Calculated properties

SrMgPt2Si2 in P-3m1, No. 164, (11-20) surface, film thickness 8.5 Å
functional: PBEsol
WF: 3.87 eV

MgRhIn2 in Cmcm, No. 63, (001) surface, film thickness 8.4 Å
functional: PBEsol
WF: 3.82 eV

Nb3B4 in Immm, No. 71, (100) surface, film thickness 4.7 Å
functional: r²SCAN+SOC
WF: 4.25 eV
expt.: Nb3B4 (Immm): work function = 3.88 eV (extrapolated to 0 K from linear high-temperature dependence)

ordered Ta1.5Nb0.5Mo in P4/mmm, No. 123, (110) surface, film thickness 9.1 Å
functional: HSE06
WF: 4.69 eV

NbMo2Pt in Ama2, (110) surface, 8.2 Å film
functional: r²SCAN
WF: 4.34 eV

ordered TaW0.5Mo0.5C2 in P3m1, No. 156, (11-20) surface, film thickness 7.4 Å
functional: r²SCAN
WF: 4.30 eV

MgAuCu2 in I4/mmm, No. 139, (100) surface, film thickness 3.9 Å
functional: r²SCAN
WF: 4.01 eV

HfTaNiSi2 in C2/m, No. 12, (010) surface, film thickness 5.7 Å
functional: SOGGA
WF: 4.45 eV

BaCrS2 in P4/nmm, (100) surface, 4.5 Å film
functional: r²SCAN
WF: 3.37 eV

YAuSi in P6_3mc, No. 186, (11-20) surface, film thickness 8.5 Å
functional: r²SCAN+D3(BJ)-ATM+SOC
remark: doubtful
WF: 3.95 eV

VP4 in C2/m, No. 12, (001) surface, film thickness 4.9 Å
functional: PBEsol
WF: 5.26 eV

Y2RuCo, (110) thin film, ~7 Å thick, outermost Co replaced by Fe
functional: r²SCAN
WF: 3.75 eV

RuB2 in Pmmn, No. 59, (110) surface, film thickness 9.7 Å
functional: BLYP
WF: 4.76 eV

V5Cr4 in I4/mmm, (110) surface, 6.1 Å film
functional: mBEEF
WF: 4.82 eV

SrMgPdAg in R3m, No. 160, (11-20) surface, film thickness 11.5 Å
functional: r²SCAN
WF: 3.32 eV

ordered Mg2.5Zn0.5Ga2 in P4/mmm, No. 123, (110) surface, film thickness 4.7 Å
functional: r²SCAN
WF: 3.96 eV

MgNb2Rh3 in P4/mmm, (101) surface, 11.2 Å film
functional: r²SCAN
WF: 4.04 eV

RhPt in R-3m, (10-11) surface, 9.4 Å film
functional: rMS-RPBEl
WF: 5.23 eV

Sc6Sn2Si in P-62m, No. 189, (10-10) surface, film thickness 19.9 Å
functional: LDA
WF: 3.79 eV

LaAu4AgGa2 in R-3m, (11-20) surface, 8.9 Å film
functional: r²SCAN
WF: 4.18 eV

Ti4C in R-3m, No. 166, (10-11) surface, film thickness 10.3 Å
functional: r²SCAN
WF: 3.15 eV

Ti4Ir3 in P6_3/m, No. 176, (10-10) surface, film thickness 12.9 Å
functional: r²SCAN
WF: 3.79 eV

RhIn2 in I4/mcm, No. 140, (101) surface, film thickness 4.3 Å
functional: PBEsol
WF: 4.22 eV

SrAl, (10-10) thin film, ~12 Å thick, outermost Al replaced by In
functional: HSE06
WF: 2.89 eV

FeSi2 in P4/mmm, (001) surface, 20.4 Å film
functional: optB88-vdW
WF: 5.76 eV
expt.: FeSi2 (Cmce): work function = 4.7 eV (film, ultraviolet photoelectron spectroscopy)

Mo4Rh5Zn in P4/mmm, (101) surface, 5.4 Å film
functional: HISS
WF: 4.12 eV

Mg5Sb in Cmmm, No. 65, (100) surface, film thickness 6.6 Å
functional: r²SCAN
WF: 3.80 eV

LaYAgZn in P4mm, No. 99, (110) surface, film thickness 5.1 Å
functional: HISS+SOC
WF: 3.00 eV

Ti3Mo2Zn, (101) film, about 9 Å thick ({310} on the underlying cubic axes), with Nb for the outermost Ti
functional: optB86b-vdW
WF: 3.81 eV

Nb2Mo in I4/mmm, No. 139, (001) surface, film thickness 9.7 Å
functional: LDA
WF: 3.43 eV

V3Co7 in C2/m, No. 12, (100) surface, film thickness 6.2 Å
functional: PBEsol
remark: doubtful
WF: 4.08 eV

MnRh5Cu2 in I4/mmm, (100) surface, 7.5 Å film
functional: r²SCAN
WF: 4.83 eV